{"formula": "MnCoCuGe2", "sg": "Pmma, No. 51", "xc": "DFT-r2SCAN", "maximum local magnetic moment [μB]": 3.23, "magnetization [T]": 0.00, "Fermi-level spin polarization magnitude [%]": 0.00, "energy advantage of parallel spin alignment over the best alternative arrangement [meV per magnetic atom]": -53}
{"formula": "Ca2BeN2", "sg": "I4/mmm, No. 139", "xc": "AFQMC on cohesion (with the RPA's size correction)", "cohesive energy from auxiliary-field quantum Monte Carlo [eV per atom]": 4.436, "correlation fraction of the cohesive energy (E_coh^corr/E_coh) [%]": 40}
{"formula": "Ti2NbAl(1 1 0) surface", "sg": "Cmcm, No. 63", "xc": "DFT-r2SCAN", "E_vac − E_F [eV]": 4.02}
{"formula": "La2MgNiO6", "sg": "R-3, No. 148", "xc": "DFT-HSE06", "volume [A^3/atom]": 11.3}
{"formula": "NiMnSc2O6", "sg": "R3, No. 146", "xc": "r2SCAN+U", "volume [A^3/atom]": 10.5}
{"formula": "Cd2SnSiP4", "sg": "I-4, No. 82", "xc": "DFT-r2SCAN", "E_f [eV per atom]": -0.23}
{"formula": "spinel CdCr2S4", "sg": "Fd-3m, No. 227", "xc": "r2SCAN+DMFT at 600 K with a fixed double counting", "proportion of states on the magnetic ions at the poorer edge of the DMFT band gap, defined as 0 if the gap is absent or set by a broad band [%]": 33, "average long-lived magnetic moment of the Cr atoms from DMFT [μB]": 3.08}
{"formula": "AgMnF6", "sg": "P-1, No. 2", "xc": "DFT-r2SCAN", "K_0 [GPa]": 34}
{"formula": "ordered Zr0.5Ti1.5C(0001) surface", "sg": "P-3m1, No. 164", "xc": "DFT-r2SCAN", "E_vac − E_F [eV]": 3.73}
{"formula": "Sc3CoO", "sg": "Cmcm, No. 63", "case": "NM calculation", "xc": "DFT-r2SCAN", "E_f [eV per atom]": -1.38}
{"formula": "perovskite EuPdH3", "xc": "DFT-r2SCAN", "relative volume increase over the lattice with all hydrogen extracted [%]": 16.2, "avg. E_bind per H atom [eV]": 0.54, "energy of the fully H-extracted structure relative to competing phases [meV/atom]": 50, "magnitude of the volume change on inserting all its H [%]": 16.22}
{"formula": "Ti8O13(0 1 0) surface", "sg": "C2/m, No. 12", "xc": "DFT-r2SCAN", "E_vac − E_F [eV]": 3.31}
{"formula": "Mn12Ge5(1 1 0) surface", "sg": "I4/m, No. 87", "xc": "DFT-r2SCAN", "specific surface energy [J/m^2]": 1.29}
{"formula": "Cd5Te4Se", "sg": "P3m1", "case": "(11-20) surface", "xc": "r2SCAN+rVV10", "valence band maximum below the vacuum level [eV]": 5.63}
{"formula": "Ca5La3S8", "sg": "R-3m, No. 166", "xc": "DFT-r2SCAN", "K_0 [GPa]": 68}
{"formula": "Mg2AsN3", "sg": "Cmc21, No. 36", "xc": "the RPA on formation and cohesion (on r2SCAN's orbitals)", "cohesive energy in the random-phase approximation [eV per atom]": 3.97}
{"formula": "CsBO2", "sg": "R-3c, No. 167", "xc": "DFT-r2SCAN", "net spin moment [μB per atom]": 0.00}
{"formula": "Al2CS", "sg": "R-3m", "case": "element: Al", "xc": "r2SCAN-L", "mean absolute magnetic shielding of the ²⁷Al nuclei [ppm]": 489, "site-to-site spread in ²⁷Al shielding [ppm]": 26}
{"formula": "ZrCr2(0 2 3) surface", "sg": "Cmcm, No. 63", "xc": "DFT-r2SCAN", "specific surface energy [J/m^2]": 2.02}
{"formula": "FeCuAl", "sg": "P4/nmm", "case": "(001) surface", "xc": "DFT-r2SCAN", "specific surface energy [J/m^2]": 1.83}
{"formula": "chalcopyrite MgSnP2", "xc": "the relaxation of a second structure type (r2SCAN)", "DFT band gap in the α-NaFeO2-type structure [eV]": 0.00}
{"formula": "SnIrTe", "sg": "P21/c, No. 14", "case": "element: Sn", "xc": "r2SCAN, calibrated", "isomer shift δ(¹¹⁹Sn) [mm/s]": 2.02}
{"formula": "MgRh8Sn2", "sg": "Immm, No. 71", "xc": "PBEsol+DMFT at 600 K with a fixed double counting, paramagnetic", "energy gap from paramagnetic DMFT [eV]": 0.0, "mass enhancement m*/m from DFT+DMFT": 1.22, "linear specific-heat coefficient γ (DMFT, per f.u.) [mJ/(mol K²)]": 31.4, "maximum root-mean-square z component of the instantaneous local moment in DMFT [μB]": 1.25, "largest long-lived local moment along one axis in paramagnetic DMFT [μB]": 0.12}
{"formula": "ordered Hg0.75Zn0.25S", "sg": "P-43m, No. 215", "xc": "DFT-r2SCAN", "net spin moment [μB per atom]": 0.00}
{"formula": "LiSr3RuO6", "sg": "R-3c, No. 167", "xc": "DFT-r2SCAN", "maximum local magnetic moment [μB]": 1.57, "magnetization [T]": 0.00, "energy advantage of parallel spin alignment over the best alternative arrangement [meV per magnetic atom]": -28}
{"formula": "Na8As2Se(2 0 1) surface", "sg": "C2/m, No. 12", "xc": "r2SCAN+rVV10", "valence band maximum below the vacuum level [eV]": 2.67}
{"formula": "Mn5Fe3", "sg": "Cmmm", "case": "(010) surface", "xc": "DFT-r2SCAN", "specific surface energy [J/m^2]": 2.21}
{"formula": "V5B6(0 8 1) surface", "sg": "Cmmm, No. 65", "xc": "DFT-r2SCAN", "specific surface energy [J/m^2]": 3.59}
{"formula": "γ-Na2BeF4", "sg": "Pnma, No. 62", "xc": "DFT-r2SCAN", "elastic shear modulus [GPa]": 23, "tensile modulus [GPa]": 58}
{"formula": "B2 YTl", "case": "NM calculation", "xc": "DFT-r2SCAN", "volume [A^3/atom]": 27.1, "experiment": "YTl (Pm-3m): volume = 26.39 Å³/atom (diffraction)"}
{"formula": "ZnSnF6", "sg": "R-3, No. 148", "xc": "DFT-r2SCAN", "E_f [eV per atom]": -2.69}
{"formula": "TbPt3Zn2(0001) surface", "sg": "P63/mmc, No. 194", "xc": "DFT-r2SCAN", "E_vac − E_F [eV]": 4.74}